Calculated properties

PBEsol gives Ca2ZnNAs (space group P21/m) (remark: doubtful) a static εr of 19. MEAM (force field) gives wurtzite aluminum nitride (-1% uniaxial strain along [0001]) a minimum optical phonon frequency ω_min at the Γ point (imaginary modes negative) of 203.4 cm^-1. HSE06 predicts that RaAuSF (space group P4/nmm, #129) has a formation energy from the elements of -1.9 eV atom⁻¹. PBEsol predicts that lanthanum lutetium oxide (LaLu3O6) (space group Pmn2_1, #31) has a formation energy from the elements of -3.5 eV atom⁻¹. r²SCAN predicts that NbVPd8 intermetallic (space group Cmmm, #65) (remark: without LO-TO splitting) has a highest phonon wavenumber at q = 0 (without LO–TO splitting) of 251 cm^-1. BEEF-vdW gives zirconium germanide (Zr2Ge) (space group I4/mcm, #140) (remark: without LO-TO splitting) a highest phonon wavenumber at q = 0 (without LO–TO splitting) of 258 cm^-1. r²SCAN+D3(BJ)-ATM predicts that YOI (space group R-3m) has an average volume per atom of 24 Å³ per atom. PBEsol predicts that sodium silver titanium sulfide (Na2Ag2TiS4) (space group C222, #21) has a formation energy from the elements of -0.9 eV atom⁻¹. HISS predicts that Si2CN4 (space group Aea2, #41) (+1.2% uniaxial strain along [100]) (remark: without LO-TO splitting) has a highest phonon wavenumber at q = 0 (without LO–TO splitting) of 2394 cm^-1. HSE06 predicts that In3AlSbN3 (space group Pmm2) has a minimum optical phonon frequency ω_min at the Γ point (imaginary modes negative) of 72.01 cm^-1. r²SCAN predicts that TaIrRhZn intermetallic (space group I-4m2, #119) (+0.75% uniaxial strain along [001]) has an average volume per atom of 15 Å³ per atom. r²SCAN predicts that TlIn4IBr4 (space group Imm2, #44) has a theoretical Eg of 1.5 eV. HSE06 gives CdSiF6 (space group R-3, #148) a theoretical minimum vertical band gap of 7.620 eV. HSE06 gives V3IrPt2 intermetallic (space group C2/m, #12) a theoretical Eg of 0.0 eV. PBEsol gives NbTiSiGe3 (space group C2) a minimum optical phonon frequency ω_min at the Γ point (imaginary modes negative) of 111.9 cm^-1, an EPC constant λ of 0.259 and an electron mean free path at 300 K of 13.62 nm. MS1 predicts that Al6P2AsSb3 (space group P3m1, #156) has a formation energy from the elements of -0.4 eV atom⁻¹. WC gives CdSnSe2 (space group P4/mmm) an average volume per atom of 25 Å³ per atom. MACE-MPA-0 (machine-learned potential) gives ordered Sc0.75Al0.25N (space group Pm-3m, #221) an average volume per atom of 11 Å³ per atom. LDA+SOC gives rock-salt SnTe (space group Fm-3m) (+2% biaxial strain in the (111) plane, other dimensions held) (remark: doubtful: so small a gap may close between the k-points) a theoretical Eg of 0.0 eV. In experiments on unstrained SnTe (NaCl type, Fm-3m), the band gap is 0.18 eV (300 K). PET-MAD-S 1.6 (machine-learned potential) predicts that Rh2ZnAl intermetallic (space group P4/mmm, #123) has a formation energy from the elements of -0.9 eV atom⁻¹. LDA (VWN) predicts that Cs2Y2S3Te (space group P3m1) has a theoretical Eg of 0.8 eV. PBEsol predicts that ordered In0.5Ga0.5F3 (space group R-3, #148) has an average volume per atom of 13 Å³ per atom. PBEsol predicts that copper(II) oxide (space group P4_2/mmc, #131) (+1.5% biaxial strain in the (100) plane) (remark: without LO-TO splitting) has a highest phonon wavenumber at q = 0 (without LO–TO splitting) of 513 cm^-1. In the lab, unstrained CuO (monoclinic tenorite, C2/c) shows a highest zone-centre phonon of 633.5 cm⁻¹ (powder, in situ Raman). evGW@r²SCAN gives NBrCl (space group P-1, #2) (+2.4% biaxial strain in the (100) plane, other dimensions held) a theoretical Eg of 5.5 eV.